Simulation summary

Calculations on Nb<sub>2</sub>TaW<sub>3</sub>(101) (P4/mmm, tetragonal) (t<sub>film</sub> = 12.2 Å) with optB88-vdW yield a WF of 4.0 eV.
Calculations on ordered OsSbTe<sub>0.25</sub>S<sub>0.75</sub> (P1, triclinic) with HSE yield a theoretical density of 10.56 g/cm3, a ⟨d<sub>NN</sub>⟩ of 2.454 angstrom, a cell parameter a of 6.250 angstrom, a unit cell dimension b of 6.305 angstrom, a unit-cell edge length c of 6.339 angstrom and an average nearest-neighbor distance around Te (CN = 4) of 2.570 angstrom.
With r2SCAN+D3(BJ), we obtain for a 2D sheet of GaInSe<sub>3</sub> (C2/m, monoclinic) (2-layer slab) a ⟨d<sub>NN</sub>⟩ of 2.468 angstrom, a thickness d from the bottommost to the topmost atom of 18.92 angstrom and a mean interlayer spacing ⟨d⟩ of 10.41 angstrom.
Calculations on a Br<sub>Ag</sub> center in silver tricyanomethanide (AgC<sub>4</sub>N<sub>3</sub>) (Ima2, orthorhombic) (1 in every 4 substituted) with rVV10 yield a theoretical maximum gap around the Fermi energy of 1.775 eV and a theoretical occupied-unoccupied gap of 1.775 eV.
With MACE-MPA-0 (machine-learned potential), we obtain for MoNTi (P4/nmm, tetragonal) a modulus of rigidity (Hill average) of 88.06 GPa, a Young's modulus (Voigt–Reuss–Hill average) of 234.0 GPa, an elastic stiffness coefficient c<sub>11</sub> of 348.2 GPa, an elastic stiffness coefficient c<sub>12</sub> of 157.0 GPa, an elastic stiffness coefficient c<sub>13</sub> of 166.9 GPa and an elastic stiffness coefficient c<sub>33</sub> of 369.1 GPa.
Calculations on ordered In<sub>0.6</sub>Al<sub>0.4</sub>P (Cm, monoclinic) with GGA-PBEsol yield a theoretical maximum gap around the Fermi energy of 1.411 eV and a theoretical occupied-unoccupied gap of 1.411 eV. As measured, In0.6Al0.4P (alloy, P63mc) has a band gap of 2.23 eV (nanostructure, 300 K, photoluminescence).
With rVV10, we obtain for a Mo<sub>i</sub><sup>0</sup> center in Mo<sub>2</sub>Se<sub>8</sub>VW (Pmm2, orthorhombic) (periodic cell with 24 atoms) (remark: doubtful: the cells may differ in a second way, such as a distortion that only some of them made, so their differences needn't come from the stated change) an average DOS within approximately ±0.4 eV of the Fermi level of 0.298 states/eV per atom.
With HSE12, we obtain for Ba<sub>3</sub>C<sub>4</sub>Fe (P-1, triclinic) a magnetization M of 0.1 μB per atom.